When MgCdHg3Se5 (R3m) is calculated with PET-OMat-S (machine-learned potential), the VRH shear modulus G is 14.91 GPa, the polycrystalline Young's modulus (Hill) is 40.04 GPa, the c11 is 67.99 GPa, the c12 is 32.91 GPa, the c13 is 27.65 GPa and the c33 is 70.27 GPa.

We ran v2-sregTM on the Pd-Ni-Sn compound Pd2NiSn (Fm-3m, #225) (at the lattice parameters of Pd2AgSn) and found that its net magnetic moment μ is 0.0 Bohr magnetons per atom.

When Ca3MgF8 (calcium magnesium fluoride) (Immm, #71) is calculated with LDA, the atomic volume is 14 Å³/atom.

We ran PET-OMat-S (machine-learned potential) on ordered Cd0.75Mg0.25S0.75Se0.25 (R3m, #160) and found that its frequency of the lowest Γ-point optical mode (negative values denote imaginary frequencies) is 50.38 cm-1, its directionally averaged lattice thermal conductivity κ_L at 300 K is 6.965 W/m·K, its in-plane (⊥ c) lattice thermal conductivity at 300 K is 6.761 W/m·K, its lattice thermal conductivity in the c direction at 300 K is 7.373 W/m·K and its Tr(κ_L)/3 at 300 K with zero isotopic mass variance is 7.152 W/m·K.

When B7N4P3 (I-4m2, #119) is calculated with GFN1-xTB (tight binding) (remark: without LO-TO splitting), the highest-frequency Γ mode without LO–TO splitting is 1015 cm-1.

When the Nb-W compound NbW (P4/nmm, #129) is calculated with HSE06, the density of states within about 0.2 eV of the Fermi energy is 0.501 states/eV per atom and the average v_F is 8.787 10⁵ m/s.

We ran r2SCAN+SOC on the Ba-Mg-In compound Ba2MgIn3 (Cm, #8) and found that its atomic volume is 33 Å³/atom.

We ran MACE-MPA-0 (machine-learned potential) on Na2LaO6I (R-3, #148) and found that its atomic volume is 14 Å³/atom.

We ran r2SCAN on Al3P2As (Imm2) (+1.6% biaxial strain in the (001) plane) (remark: without LO-TO splitting) and found that its highest-frequency Γ mode without LO–TO splitting is 428 cm-1.

When LiTiRhSi (lithium titanium rhodium silicide) (F-43m, #216) is calculated with rSCAN, the atomic volume is 13 Å³/atom.

We ran SevenNet-l3i5 (machine-learned potential) on the Nb-Rh compound Nb4Rh (I4/m, #87) and found that its c44 is 32.82 GPa, its Hill-averaged Poisson ratio is 0.419, its speed of sound (longitudinal, polycrystalline) is 4.976 km/s, its transverse elastic wave velocity in the polycrystal is 1.861 km/s and its Debye temperature Θ_D from the average sound velocity is 241.0 K.

In the lab, unstrained Si3N4 (P31c) shows an optical gap of 5.6 eV (powder, diffuse reflectance edge). We ran HSEsol on α-silicon nitride (+4.5% biaxial strain in (11-20), no Poisson relaxation) and found that its calculated band-gap energy is 5.6 eV.